tetragonal RuSr2O2S2 (space group I4/mmm) was studied in PBEsol, where its cell parameter a equals 4.029 angstrom, its c equals 14.66 angstrom, its density equals 5.196 g/cc, its avg. NN distance rNN equals 2.339 angstrom, its smallest first-neighbour distance of ruthenium equals 2.015 angstrom and its longest Ru–X distance (X = first-shell neighbor) equals 2.015 angstrom.
Within PBEsol, Nb2TiRe (space group P2/m) (-2.4% biaxial strain in the (001) plane) is found to have a cell parameter a of 2.740 angstrom, a unit-cell parameter b of 4.407 angstrom, a c of 5.356 angstrom, a density of 10.97 g/cc, an avg. NN distance rNN of 2.717 angstrom and a smallest first-neighbour distance of titanium of 2.740 angstrom.
A nanosheet of ZrWS4 (uniaxially strained in-plane by +0.5%, normal to a shortest lattice vector) was studied in PBE, where its cell parameter a equals 3.333 angstrom, its unit-cell parameter b equals 5.953 angstrom, its avg. NN distance rNN equals 2.460 angstrom, its thickness excluding van der Waals radii equals 3.202 angstrom, its smallest first-neighbour distance of sulfur equals 2.442 angstrom and its longest S–X distance (X = first-shell neighbor) equals 2.632 angstrom.
A nanosheet of TaZrHfSe6 was studied in PBEsol, where its cell parameter a equals 3.613 angstrom, its unit-cell parameter b equals 18.82 angstrom, its avg. NN distance rNN equals 2.616 angstrom, its thickness excluding van der Waals radii equals 3.255 angstrom, its smallest first-neighbour distance of tantalum equals 2.580 angstrom and its longest Ta–X distance (X = first-shell neighbor) equals 2.601 angstrom.
Within PBEsol, monoclinic ordered Ge0.25Si0.75 (space group C2) (biaxially strained by -4.5% in the (001) plane) is found to have a cell parameter a of 7.415 angstrom, a unit-cell parameter b of 6.421 angstrom, a c of 7.867 angstrom, a density of 3.153 g/cc, an avg. NN distance rNN of 2.319 angstrom and a smallest first-neighbour distance of germanium of 2.341 angstrom.
Within PBE, IrCo2Ni (space group P4/mmm) (at 8 GPa) is found to have a cell parameter a of 2.574 angstrom, a c of 6.975 angstrom, a density of 13.25 g/cc, an avg. NN distance rNN of 2.491 angstrom, a smallest first-neighbour distance of iridium of 2.574 angstrom and a longest Ir–X distance (X = first-shell neighbor) of 2.579 angstrom.
Within PBE, monoclinic ordered NbAs0.5P0.5 (space group Cm) (+2% uniaxial deformation along [100]) is found to have a cell parameter a of 12.31 angstrom, a unit-cell parameter b of 3.381 angstrom, a c of 6.815 angstrom, a density of 7.127 g/cc, an avg. NN distance rNN of 2.565 angstrom and a smallest first-neighbour distance of niobium of 2.536 angstrom.
Within PBEsol, orthorhombic ordered Hf0.25Ti0.75Si (space group Pmmm) (-2.25% uniaxial deformation along [001]) is found to have a cell parameter a of 3.698 angstrom, a unit-cell parameter b of 4.307 angstrom, a c of 7.435 angstrom, a density of 6.093 g/cc, an avg. NN distance rNN of 2.603 angstrom and a smallest first-neighbour distance of silicon of 2.573 angstrom.
Within PBE+U, double perovskite RuNiGd2O6 is found to have a cell parameter a of 5.359 angstrom, a unit-cell parameter b of 5.786 angstrom, a c of 9.334 angstrom and a β (conventional cell) of 124.8 deg.
Within PBEsol, monoclinic Cu7InO4 (space group P2/m) is found to have a cell parameter a of 4.292 angstrom, a density of 6.240 g/cc, an avg. NN distance rNN of 1.889 angstrom, a β (conventional cell) of 100.8 deg, a smallest first-neighbour distance of oxygen of 1.829 angstrom and a longest O–X distance (X = first-shell neighbor) of 1.862 angstrom.
Within PBEsol, Ba2BiTaO6 (space group C2/m) (-1% biaxial strain in the (100) plane) is found to have a cell parameter a of 10.43 angstrom, a unit-cell parameter b of 5.966 angstrom, a c of 6.042 angstrom, a density of 8.169 g/cc, an avg. NN distance rNN of 2.159 angstrom and a smallest first-neighbour distance of bismuth of 2.310 angstrom.
cubic SnZrBa2O6 (space group Fm-3m) (-0.75% uniaxial deformation along [111]) was studied in PBE, where its cell parameter a equals 8.396 angstrom, its density equals 6.517 g/cc, its avg. NN distance rNN equals 2.268 angstrom, its smallest first-neighbour distance of barium equals 2.957 angstrom, its longest Ba–X distance (X = first-shell neighbor) equals 2.978 angstrom and its mean lateral strain ε_lat equals 0.187 %.
Within rev-vdW-DF2, hexagonal MoZrS4 (space group P-6m2) is found to have a cell parameter a of 3.357 angstrom, a c of 12.28 angstrom, a density of 4.372 g/cc and an avg. NN distance rNN of 2.495 angstrom.
In experiments on unstrained InSc2 (P63/mmc), a = 5.05, c = 6.3 Å (powder). Within PBEsol, hexagonal InSc2 (space group P63/mmc) (biaxially strained by +0.5% in the (11-20) plane) is found to have a cell parameter a of 5.006 angstrom, a c of 6.232 angstrom, a density of 5.049 g/cc, an avg. NN distance rNN of 2.960 angstrom, a smallest first-neighbour distance of scandium of 2.881 angstrom and a longest Sc–X distance (X = first-shell neighbor) of 3.296 angstrom.
Within PBEsol, SnSi3O8 (space group P3) (+1.5% biaxial strain in the (0001) plane) is found to have a cell parameter a of 5.278 angstrom, a c of 8.986 angstrom, a density of 2.535 g/cc, an avg. NN distance rNN of 1.643 angstrom, a smallest first-neighbour distance of oxygen of 1.609 angstrom and a longest O–X distance (X = first-shell neighbor) of 1.632 angstrom.
TiV2NbO8 (space group Pmmm) (at 10 GPa) was studied in PBEsol, where its cell parameter a equals 2.897 angstrom, its unit-cell parameter b equals 6.420 angstrom, its c equals 6.470 angstrom, its density equals 5.115 g/cc, its avg. NN distance rNN equals 1.928 angstrom and its smallest first-neighbour distance of vanadium equals 1.924 angstrom.